DFT results

HISS+SOC gives AgAl7 (C2/m) a DOS near E_F (about ±0.2 eV) of 0.296 states/eV per atom. DFT-PBEsol gives NiB (Cmcm) (sheared by +1.5% between the [010] and [100] axes) a DOS near E_F (about ±0.2 eV) of 0.286 states/eV per atom, a mean carrier speed at the Fermi energy of 4.540 10⁵ m/s, an energy relative to the unstrained structure of 0.764 meV/atom and a τ_shear of 2.089 GPa. SOGGA gives NbCu2 (Immm) a DOS near E_F (about ±0.2 eV) of 0.444 states/eV per atom and a mean carrier speed at the Fermi energy of 4.372 10⁵ m/s. DFT (LDA) predicts that Ge2SiC (P-4m2) (+2.25% [110] uniaxial strain, lateral dimensions fixed) has a DOS near E_F (about ±0.2 eV) of 0.064 states/eV per atom, an energy relative to the unstrained structure of 4.384 meV/atom and a uniaxial stress (+ tensile, − compressive) of 4.233 GPa. rev-vdW-DF2 predicts that SiSTe (R-3m) has a DOS near E_F (about ±0.2 eV) of 0.345 states/eV per atom. TM predicts that ZrCuIn2 (P4/mmm) has a DOS near E_F (about ±0.2 eV) of 0.365 states/eV per atom and a mean carrier speed at the Fermi energy of 5.910 10⁵ m/s. DFT-HSE06 gives NbRhPtPd (I-4m2) (in the NbRhPtCu lattice) a DOS near E_F (about ±0.2 eV) of 0.437 states/eV per atom and a mean carrier speed at the Fermi energy of 5.051 10⁵ m/s. DFT-HSE06 predicts that LaAg2Al2 (I4/mmm) (3 GPa) has a DOS near E_F (about ±0.2 eV) of 0.436 states/eV per atom. BEEF-vdW gives hexagonal close-packed Al a DOS near E_F (about ±0.2 eV) of 0.412 states/eV per atom, a mean carrier speed at the Fermi energy of 14.96 10⁵ m/s, an orientationally averaged unscreened plasma frequency of 12.68 eV, an unscreened plasma energy in the basal plane of 12.44 eV, a c-axis Drude plasma frequency of 13.16 eV and a direction-averaged ρλ of 4.801 10⁻¹⁶ Ω m². Experiment gives Al (Fm-3m) a plasma energy of 12.3 eV (Drude fit to optical data), a plasma energy of 14.98 eV, a plasma energy of 14.76 eV (Drude parameter) and a product of resistivity and mean free path of 7.6 10⁻¹⁶ Ω m² (single crystal, by Fuchs' model, residual resistivity against thickness). DFT-PBEsol gives WZrGe2 (P-6m2) (remark: doubtful) a DOS near E_F (about ±0.2 eV) of 0.508 states/eV per atom. DFT-r2SCAN gives Nb2AlN (R-3m) a DOS near E_F (about ±0.2 eV) of 0.633 states/eV per atom, a mean carrier speed at the Fermi energy of 2.783 10⁵ m/s, an orientationally averaged unscreened plasma frequency of 3.618 eV, an unscreened plasma energy in the basal plane of 4.153 eV, a c-axis Drude plasma frequency of 2.187 eV and a direction-averaged ρλ of 13.95 10⁻¹⁶ Ω m². r2SCAN+rVV10 gives MnGaGe (P4/nmm) (-2.4% biaxial strain in the (100) plane) a DOS near E_F (about ±0.2 eV) of 0.489 states/eV per atom, a spin polarization near E_F of 3.03 %, a maximum spin magnetic moment on a single atom of 2.957 μ_B, an energy relative to the unstrained structure of 9.659 meV/atom and an avg. in-plane stress (+ = tension) of -4.545 GPa. As measured, unstrained MnGaGe (Cu2Sb type, P4/nmm) has an ordered moment of 1.66 μB (for Mn, M(I) site). BLYP+SOC predicts that ScHfIrPd (F-43m) has a DOS near E_F (about ±0.2 eV) of 0.716 states/eV per atom and a mean carrier speed at the Fermi energy of 3.987 10⁵ m/s. r2SCAN+D3(BJ) predicts that AgCu2SbTe4 (I-42m) has a DOS near E_F (about ±0.2 eV) of 0.152 states/eV per atom. MS-B86bl predicts that Ti2Pd (P4/nmm) has a DOS near E_F (about ±0.2 eV) of 1.291 states/eV per atom. SG4 gives YCoAl2 (Cmcm) a DOS near E_F (about ±0.2 eV) of 0.741 states/eV per atom. DFT-r2SCAN predicts that NbHfTaC3 (Imm2) (on the lattice of VHfTaC3) has a DOS near E_F (about ±0.2 eV) of 0.263 states/eV per atom, an orientationally averaged unscreened plasma frequency of 6.645 eV and a direction-averaged ρλ of 9.650 10⁻¹⁶ Ω m². DFT-HSE06 predicts that OsO2 (P42/mnm) (sheared by +3.6% between the [110] and [001] axes) has a DOS near E_F (about ±0.2 eV) of 0.183 states/eV per atom. DFT-HSE06 gives MgCu3B (Pm-3m) (on the lattice of MgNi3B) a DOS near E_F (about ±0.2 eV) of 0.206 states/eV per atom. DFT-PBEsol gives In7Sn3 (C2/m) a DOS near E_F (about ±0.2 eV) of 0.488 states/eV per atom. DFT-r2SCAN gives WAu3 (Pmmm) (in the WPt3 lattice) a DOS near E_F (about ±0.2 eV) of 0.517 states/eV per atom, a mean carrier speed at the Fermi energy of 4.816 10⁵ m/s, an orientationally averaged unscreened plasma frequency of 5.250 eV and a direction-averaged ρλ of 10.88 10⁻¹⁶ Ω m². AM05 predicts that In2Al2PSb3 (R3m) has a DOS near E_F (about ±0.2 eV) of 0.049 states/eV per atom. DFT (LDA) gives V2Mo (P-3m1) a DOS near E_F (about ±0.2 eV) of 1.121 states/eV per atom and a mean carrier speed at the Fermi energy of 3.533 10⁵ m/s. rev-vdW-DF2 predicts that RuGa2Al6 (P-62m) has a DOS near E_F (about ±0.2 eV) of 0.269 states/eV per atom. vdW-DF-C09 gives LaPtZn2 (R3m) a DOS near E_F (about ±0.2 eV) of 0.590 states/eV per atom and a mean carrier speed at the Fermi energy of 4.963 10⁵ m/s. DFT-PBEsol gives NiPdIn4 (P4/mmm) a DOS near E_F (about ±0.2 eV) of 0.425 states/eV per atom. rev-vdW-DF2 gives TiAlTa2C4 (P2/m) a DOS near E_F (about ±0.2 eV) of 0.207 states/eV per atom. PBEsol+SOC gives TaMoCN (R3m) (on the lattice of TaNbCN) a DOS near E_F (about ±0.2 eV) of 0.381 states/eV per atom and a mean carrier speed at the Fermi energy of 5.285 10⁵ m/s. DFT-r2SCAN gives PtIn4 (Pm-3m) a DOS near E_F (about ±0.2 eV) of 0.528 states/eV per atom. optB86b-vdW predicts that SrMg2Sn2 (I4/mmm) has a DOS near E_F (about ±0.2 eV) of 0.425 states/eV per atom. r2SCAN+D3(BJ)-ATM gives ZnIr2Sn2 (P-3m1) (in the MgIr2Sn2 lattice) a DOS near E_F (about ±0.2 eV) of 0.402 states/eV per atom. r2SCAN+D3(BJ) predicts that Hf2TiSe3Te3 (P3m1) (at 1 GPa) has a DOS near E_F (about ±0.2 eV) of 0.233 states/eV per atom.